We ran r2SCAN on MnTiO2Br2 [Pmm2] and found that its magnetic moment per atom is 0.8 μ_B/atom.

As measured, LaMnO3 (phase not stated) has a density of 6600 kg/m³ (298 K, theoretical density from lattice constants). When rhombohedral LaMnO3 [#148] is calculated with PBEsol (remark: not the ground state), the theoretical density is 6.930 g/cc, the mean nearest-neighbour distance is 2.016 Å, the lattice constant a is 5.526 Å, the cell length c is 13.15 Å and the mean bond length between the Mn site and its 6 nearest neighbours is 1.971 Å.

We ran PBE+U on Gd3CuSi2 [Pnma] and found that its maximum spin magnetic moment on a single atom is 7.070 μ_B.

We ran PET-OMat-S (machine-learned potential) on tetragonal ordered AlAs0.5Sb0.5 [#115] and found that its elastic tensor component C44 is 41.87 GPa, its Hill-averaged Poisson ratio is 0.259, its H_V (empirical estimate) is 4.937 GPa, its longitudinal sound velocity v_l (polycrystalline) is 5.083 km s⁻¹, its S-wave velocity of the polycrystalline material is 2.899 km s⁻¹ and its Debye temperature Θ_D from the average sound velocity is 320.7 K.

We ran PBE on tetragonal SrZn2Ge2 [#139] (under uniaxial strain of +1% in the [100] direction) and found that its DOS within ~0.2 eV of E_F is 0.225 states/eV per atom.

We ran PBE on rhombohedral TaWSi2 [#166] and found that its DOS within ~0.2 eV of E_F is 0.752 states/eV per atom and its average electron speed at the Fermi level is 4.540 10⁵ m/s.

We ran PBE+D3(BJ) on orthorhombic HfZrGe2O8 [#25] (pressure: 4 GPa) and found that its largest Ge–ligand distance in the first coordination shell is 1.925 Å and its relative volume variation is -2.544 %.

We ran PBE on tetragonal NaTaSO2 [#123] (remark: doubtful) and found that its harmonic mean of the directional hole effective masses is 0.502 m_0.

When orthorhombic ZrTiN2I2 [#25] is calculated with PBE+D3(BJ), the V/N is 22 Å^3/atom.

When NbMoS4 [P2/m] is calculated with r²SCAN+rVV10 (remark: doubtful: it includes the strain energy of another functional's geometry), the ΔE_f is -1.0 eV/atom.

When tetragonal Ca2TiCoO6 [#123] is calculated with PBEsol, the magnetic moment per atom is 0.2 μ_B/atom.

We ran PBE on tetragonal Pd2Fe3 [#139] and found that its DOS within ~0.2 eV of E_F is 0.691 states/eV per atom, its spin polarisation in the vicinity of the Fermi level is -52.96 % and its maximum spin magnetic moment on a single atom is 2.866 μ_B.

When Ti2FePt3 [R-3m] is calculated with MACE-MPA-0 (machine-learned potential), the elastic tensor component C44 is 68.87 GPa, the Hill-averaged Poisson ratio is 0.302, the longitudinal sound velocity v_l (polycrystalline) is 4.968 km s⁻¹, the S-wave velocity of the polycrystalline material is 2.645 km s⁻¹ and the Debye temperature Θ_D from the average sound velocity is 350.6 K.

Measurements on NaPb3 (Pm-3m) find a volume of 29.13 Å³/atom (diffraction). When L12 NaPb3 is calculated with r2SCAN, the V/N is 29 Å^3/atom.

We ran rev-vdW-DF2 on beta-P4S5 (under uniaxial strain of +1.5% in the [001] direction) (remark: doubtful) and found that its conduction-band effective mass is 0.81 m_0.

When tetragonal Sn2Cu [#139] is calculated with PBEsol, the DOS within ~0.2 eV of E_F is 0.417 states/eV per atom.

We ran GFN1-xTB (tight binding) on trigonal ordered In0.25Ga0.75N [#156] ((0001) plane strained biaxially by +1%) and found that its strain-induced change in total energy is 1.627 meV per atom and its mean biaxial stress (tension positive) is 1.815 GPa.

Experimentally, BN (hexagonal (layered), P63/mmc) has a smallest direct gap of 6.42 eV (film, 300 K, photocurrent excitation spectroscopy). We ran HSE06 on orthorhombic BN [#42] (ε = +2.4% along [100], all other strain components zero) and found that its calculated smallest valence-to-conduction band gap at the same k-point is 5.826 eV.

We ran SevenNet-l3i5 (machine-learned potential) on orthorhombic VGeSn [#43] and found that its ΔE_f is 0.1 eV/atom.

We ran LDA on CsCl-type MgAg and found that its DOS within ~0.2 eV of E_F is 0.285 states/eV per atom and its average electron speed at the Fermi level is 12.90 10⁵ m/s.

We ran PBEsol on trigonal CaCdZnO3 [#156] ((0001) plane strained biaxially by -4.5%) and found that its calculated smallest valence-to-conduction band gap at the same k-point is 0.546 eV.

We ran optB86b-vdW on a 2D sheet of SnGeBi4Te8 (in-plane uniaxial ε = +1%, ⊥ shortest lattice translation) (remark: doubtful: the k-points may have missed a band edge, or a crossing of bands) and found that its IP is 5.3 eV.

We ran PBE on trigonal La5YO9 [#156] (remark: doubtful) and found that its conduction-band effective mass is 1.96 m_0.

We ran AM05 on trigonal CoCu [#156] ((0001) plane strained biaxially by +0.5%) and found that its DOS within ~0.2 eV of E_F is 0.840 states/eV per atom, its spin polarisation in the vicinity of the Fermi level is -59.29 % and its maximum spin magnetic moment on a single atom is 1.651 μ_B.

We ran SevenNet-0 (machine-learned potential) on MnCoPtNi [Pmmm] and found that its frequency of the lowest Γ-point optical mode (negative values denote imaginary frequencies) is 57.27 1/cm.

When MnZnO2 [Pmc21] (-3% biaxial strain in the (001) plane) is calculated with WC, the maximum spin magnetic moment on a single atom is 4.194 μ_B.

When cubic V2MoRu [#225] (pressure: 1.5 GPa) is calculated with PBEsol, the frequency of the lowest Γ-point optical mode (negative values denote imaginary frequencies) is 204.1 1/cm.

When hexagonal MnTe [#194] (ε = +2% along [11-20], all other strain components zero) is calculated with PBEsol (remark: not the ground state; doubtful), the DOS within ~0.2 eV of E_F is 0.973 states/eV per atom and the spin polarisation in the vicinity of the Fermi level is -34.01 %.

When rhombohedral FeV3O7 [#148] is calculated with r2SCAN, the maximum spin magnetic moment on a single atom is 3.960 μ_B.

When unstrained PtS2 (P-3m1) is measured, the band gap is 0.95 eV. We ran rVV10 on trigonal PtS2 [#164] ((0001) plane strained biaxially by -1%) and found that its calculated electronic band gap is 0.5 eV.

We ran r2SCAN on tetragonal SnZrSe4 [#82] and found that its theoretical density is 4.419 g/cc, its mean nearest-neighbour distance is 2.547 Å, its lattice constant a is 6.023 Å, its cell length c is 10.89 Å and its mean bond length between the Zr site and its 4 nearest neighbours is 2.550 Å.

When ScPb2AsO6 [Fm-3m] is calculated with LDA, the harmonic mean of the directional hole effective masses is 0.513 m_0.